{"compound": "tetragonal Ta2Ga3", "space_group": "P4/m", "method": "PET-MAD-S 1.6 (machine-learned potential)", "volume [Å³ per atom]": 16.0}
{"compound": "Mg2ZnCd3O6", "space_group": "Cm", "method": "SevenNet-l3i5 (machine-learned potential)", "volume [Å³ per atom]": 14.5}
{"compound": "monoclinic HfSTe", "space_group": "P21/m", "method": "PBE+D3(BJ)", "volume [Å³ per atom]": 26.2}
{"compound": "tetragonal Ba4F4ICl3", "space_group": "I4mm", "method": "PBE", "volume [Å³ per atom]": 25.1}
{"compound": "zinc monoselenide", "method": "PBEsol", "volume [Å³ per atom]": 22.3, "expt.": "volume 22.76 Å³/atom (diffraction)"}
{"compound": "trigonal ordered In0.5Ga0.5Sb", "space_group": "P3m1", "method": "PBEsol", "volume [Å³ per atom]": 31.6}
{"compound": "tetragonal cadmium diarsenide", "space_group": "I4122", "method": "PBEsol", "volume [Å³ per atom]": 24.7}
{"compound": "Ag2Ti2SiGe", "space_group": "Pmn21", "method": "PET-OMat-S (machine-learned potential)", "volume [Å³ per atom]": 16.5}
{"compound": "tetragonal PtPb4", "space_group": "P4/nbm", "method": "PET-OMat-S (machine-learned potential)", "volume [Å³ per atom]": 28.8, "expt.": "volume 26.55 Å³/atom (diffraction)"}
{"compound": "monoclinic ordered InSbSe1.5Te1.5", "space_group": "Cm", "method": "PBE+D3(BJ)", "volume [Å³ per atom]": 28.4}
{"compound": "YGe3", "space_group": "Cmcm", "method": "PET-OMAD-S (machine-learned potential)", "volume [Å³ per atom]": 20.0}
{"compound": "trigonal ordered ZnS0.25Se0.5Te0.25", "space_group": "P3m1", "method": "PBEsol", "volume [Å³ per atom]": 22.9}